Simulation summary

Within DFT-PBEsol, Cd2HgCl6 in Immm is found to have an E_f of -1.12 eV per atom.
Within PET-MAD-S 1.6 (machine-learned potential), Zn3SiTe in Pmmm (remark: doubtful: it relaxed to a cell whose proportions differ from the given one's by over 8%) is found to have an E_f of 0.17 eV per atom.
AlNbO₄ (aluminum niobium oxide) in P2₁/c was studied in DFT-PBEsol, where its E_f equals -2.72 eV per atom.
La₅Ge₃ (lanthanum germanide) in P6₃/mcm was studied in DFT-PBEsol, where its E_f equals -0.70 eV per atom.
Within DFT-PBE, TiMo₃S₈ (titanium molybdenum sulfide) in P6̄m2 (remark: doubtful: it includes the strain energy of another functional's geometry) is found to have an E_f of -0.98 eV per atom.
InH₂Cl in P6/mmm was studied in PET-OMAD-S (machine-learned potential), where its E_f equals 0.06 eV per atom.
Within DFT-PBE, Al₃AsSb₂ in I4̄m2 (remark: doubtful: it includes the strain energy of another functional's geometry) is found to have an E_f of -0.25 eV per atom.
Within DFT-PBEsol, SiO2 in P6222 is found to have an E_f of -2.88 eV per atom. Experiment gives SiO2 (P3121) a formation enthalpy of -910.9 kJ/mol, or -3.147 eV/atom (298 K, Kubaschewski thermochemical tables).
Hg₃SiO₅ in P4/nmm was studied in MACE-MPA-0 (machine-learned potential), where its E_f equals -1.18 eV per atom.
Within DFT-PBEsol, ordered Sn₀.₂₅Si₀.₂₅Ge₀.₅ in P4̄m2 is found to have an E_f of 0.07 eV per atom.
Within DFT-PBEsol, K4AlTaCl12 in R-3m is found to have an E_f of -1.75 eV per atom.
Within MACE-MPA-0 (machine-learned potential), InGaNAs in P3m1 is found to have an E_f of -0.11 eV per atom.